HSE06 run on CdMgF₄ [Cmmm], -3% biaxial strain in the (010) plane finished: calculated band gap = 6.7 eV
PBEsol run on Ni₂PtIrSi₄ [Pm] finished: shortest distance from Ni to its first shell of neighbours = 2.277 Å, longest distance from Ni to its first shell of neighbours = 2.851 Å
PBE+D3(BJ) run on ZrHfSe₄ [P3̄m1] finished: lattice constant a = 3.728 Å, lattice constant c = 12.11 Å, density = 6.670 g/cm³, mean distance to the nearest neighbour = 2.676 Å, shortest distance from Zr to its first shell of neighbours = 2.683 Å, longest distance from Zr to its first shell of neighbours = 2.683 Å
SCAN run on GeSi3O8 [C2], -1.2% biaxial strain in the (001) plane finished: mean electron mass = 0.58 m_e
vdW-DF run on hcp Al (remark: without LO-TO splitting) finished: top optical phonon = 280 cm-1
SevenNet-0 (machine-learned potential) run on Ga₂Cd₃O₆ [R3m] finished: lowest optical phonon at the zone centre (negative if imaginary) = 28.39 cm⁻¹
PBEsol run on ScBN₂ [P3m1] (remark: without LO-TO splitting) finished: top optical phonon = 1064 cm-1
PBEsol+SOC run on W finished: volume = 16 Å³/atom; vs measured: volume = 15.85 Å³/atom (298 K, diffraction)
PET-MAD-S 1.6 (machine-learned potential) run on V₂Se₈I [I422] (remark: without LO-TO splitting) finished: top optical phonon = 347 cm-1
PBE run on AlScGaInO₆ [R3], +1.5% uniaxial strain along [0001] finished: mean transverse strain = -0.342 %
PBEsol run on orthorhombic perovskite RuSrO₃, +4.5% shear strain between [010] and [001] finished: net moment = 0.4 μB/atom; vs measured: unstrained RuSrO3 (orthorhombic perovskite, Pnma): saturation moment per atom = 0.28 μB
r²SCAN run on beta-MoGe2 [I4/mmm], +1.2% shear strain between [100] and [001] finished: density of states within about 0.2 eV of the Fermi level = 0.158 states/eV per atom, mean Fermi velocity = 4.175 10⁵ m/s, energy relative to the unstrained cell = 1.080 meV/atom, shear stress = 1.926 GPa
SevenNet-l3i5 (machine-learned potential) run on double perovskite Cs2CuBiCl6 [Fm-3m], at 4 GPa finished: lowest optical phonon at the zone centre (negative if imaginary) = 36.78 cm⁻¹
LDA run on V₃MoO₈ [Cm], at 6 GPa finished: density of states within about 0.4 eV of the Fermi level = 0.402 states/eV per atom
r²SCAN run on MoWTi₂C₄ [C2/m], +2% biaxial strain in the (001) plane finished: volume = 11 Å³/atom
PBEsol run on AlIn₃B₂P₆ [Cm], at 2.5 GPa finished: volume = 19 Å³/atom
PBE run on AlScLa₂O₆ [P4/mmm] finished: volume = 12 Å³/atom
SevenNet-0 (machine-learned potential) run on YAgOSe [R3m] finished: volume = 19 Å³/atom
HSE06@PBE run on ZnK₄P₂ [R3̄m] finished: calculated band gap = 1.7 eV
rev-vdW-DF2 run on SnInCu [I4mm] (remark: doubtful) finished: density of states within about 0.2 eV of the Fermi level = 0.486 states/eV per atom, mean Fermi velocity = 9.670 10⁵ m/s
r²SCAN run on GaAgOS [P3m1], at 7.5 GPa (remark: doubtful) finished: mean Fermi velocity = 2.974 10⁵ m/s
HSE06@PBE run on Cd₂TeSe [Cm], -3% uniaxial strain along [010] finished: calculated band gap = 1.0 eV
PBE run on Ti2WRu3 [Cmmm], -1.5% uniaxial strain along [100] finished: volume = 15 Å³/atom
SevenNet-l3i5 (machine-learned potential) run on LiBSiSe₄ [I4̄] finished: volume = 23 Å³/atom
PBEsol run on BaTiO2Te [I4mm], on the lattice of PbTiO2Te finished: mean distance to the nearest neighbour = 2.298 Å, mean distance from the Ba site to its 4 nearest neighbours = 2.509 Å
PBE+D3(BJ) run on CH [P3̄m1], +4.5% shear strain between [11-20] and [1-100] finished: energy relative to the unstrained cell = 10.16 meV/atom, shear stress = 11.42 GPa
r2SCAN+D3(BJ) run on InB₆N₇ [Fmm2] finished: calculated band gap = 3.4 eV
LDA run on alpha-SnO [P4/nmm] finished: density of states within about 0.2 eV of the Fermi level = 0.058 states/eV per atom
rev-vdW-DF2 run on ZrHfN₂ [P4/mmm] finished: density of states within about 0.2 eV of the Fermi level = 0.297 states/eV per atom, mean Fermi velocity = 10.55 10⁵ m/s
optB88-vdW run on Al₄ZnCdO₈ [F4̄3m] (remark: doubtful) finished: hole mass (harmonic mean over directions) = 0.904 m_e
PBEsol+D3(BJ) run on Li₈S₃O [Pm3̄m], +2.25% biaxial strain in the (001) plane finished: mean electron mass = 0.51 m_e
PBE run on Cu₆SeS₅ [P3m1], +1.5% shear strain between [0001] and [1-100] finished: density of states within about 0.4 eV of the Fermi level = 0.310 states/eV per atom